DFT results

r²SCAN gives La2Sc3Rh2 (C2/m) a La magnetic moment of 0.04 μB.
r²SCAN predicts that RhCrV₂ (No. 123) has a V magnetic moment of 1.14 μB, a Cr magnetic moment of -1.50 μB and a Rh magnetic moment of 0.06 μB.
r²SCAN gives PdNi₉Cr₂ (No. 123) a Pd magnetic moment of 0.28 μB.
r²SCAN predicts that NpLiS₂ (No. 141) has a Np magnetic moment of 3.63 μB and a S magnetic moment of -0.03 μB.
r²SCAN gives K4EuSi3O9 (Ama2) a Eu magnetic moment of 6.71 μB.
r²SCAN gives Ba2ScNpO6 (C2/m) a Np magnetic moment of 1.80 μB.
r²SCAN gives Sn₂CoSc₂ (No. 141) a Co magnetic moment of 0.98 μB.
r²SCAN gives AgFeSc₃ (No. 11) a Fe magnetic moment of 2.24 μB and an Ag magnetic moment of -0.03 μB.
r²SCAN gives AuIr₂Ti₃ (No. 123) an Au magnetic moment of 0.06 μB.
r²SCAN gives Co₃Ta₃C (No. 227) a Ta magnetic moment of -0.03 μB.
As measured, PdCo (alloy, Fm-3m) has an ordered moment of 0.35 μB (for Pd, neutron diffuse scattering). As measured, PdCo (phase not stated) has an ordered moment of 2 μB (for Co, neutron diffraction). r²SCAN gives PdCo (No. 166) a Co magnetic moment of 2.15 μB and a Pd magnetic moment of 0.26 μB.
r2SCAN+rVV10 predicts that C₃₀H₃₆Cl₄Mn₂N₆ (No. 2) has a Mn magnetic moment of 4.12 μB.
r2SCAN+U predicts that Cr₂PtMnO₈ (No. 65) has a Mn magnetic moment of -2.44 μB, a Pt magnetic moment of -0.15 μB and a Cr magnetic moment of 1.99 μB.
r2SCAN+rVV10 predicts that AuLa₄AsTe₂ (No. 10) has an Au magnetic moment of 0.04 μB.
r²SCAN gives YMnS3 (Pnma) a Mn magnetic moment of 3.69 μB.
r²SCAN gives Rh₂YBa₃O₉ (No. 164) a Rh magnetic moment of 0.72 μB.
r²SCAN predicts that In₂Mg₂LaCa₂ (No. 166) has a Ca magnetic moment of 0.06 μB and a La magnetic moment of 0.14 μB.
r²SCAN gives EuBN₂ (No. 167) a Eu magnetic moment of 6.20 μB.
r2SCAN+rVV10 gives C₁₀H₈Cl₂CoN₂ (No. 2) a Co magnetic moment of 2.48 μB.
r2SCAN+rVV10 gives C₂₀H₂₀MnN₆O₁₀ (No. 2) a Mn magnetic moment of 4.20 μB.
r²SCAN predicts that ZnCuCoMn (No. 216) has a Mn magnetic moment of 3.55 μB, a Co magnetic moment of 1.57 μB, a Cu magnetic moment of 0.11 μB and a Zn magnetic moment of -0.06 μB.
r²SCAN gives Sn₃Ru₄Nb (No. 139) a Ru magnetic moment of 0.24 μB.
r2SCAN+U+rVV10 gives Cr₂SrCs₃Br₉ (No. 164) a Cr magnetic moment of 3.68 μB.
r2SCAN+U+rVV10 predicts that CoS2O6F2 (P-3) has a Co magnetic moment of 2.65 μB.
r2SCAN+rVV10 gives UHfSe4 (C2/m) a U magnetic moment of 1.98 μB.
r²SCAN predicts that Ce₃LiSiS₇ (No. 173) has a Ce magnetic moment of 0.99 μB.
r²SCAN predicts that Mg2HfNi9 (R-3m) has a Hf magnetic moment of -0.07 μB.
r2SCAN+U gives NiMgLi₂F₆ (No. 146) a Ni magnetic moment of 1.76 μB.
r2SCAN+U predicts that CoRb₂F₆ (No. 225) has a Co magnetic moment of 0.91 μB.
r²SCAN predicts that NiFeMnSi (No. 216) has a Mn magnetic moment of 3.19 μB, a Fe magnetic moment of 1.26 μB, a Ni magnetic moment of 0.64 μB and a Si magnetic moment of -0.04 μB.
r²SCAN gives CuAg₃F₇ (No. 8) a Cu magnetic moment of 1.08 μB.
r²SCAN predicts that PtRhCoTi (No. 47) has a Ti magnetic moment of -0.36 μB, a Co magnetic moment of 1.84 μB, a Rh magnetic moment of 0.34 μB and a Pt magnetic moment of 0.08 μB.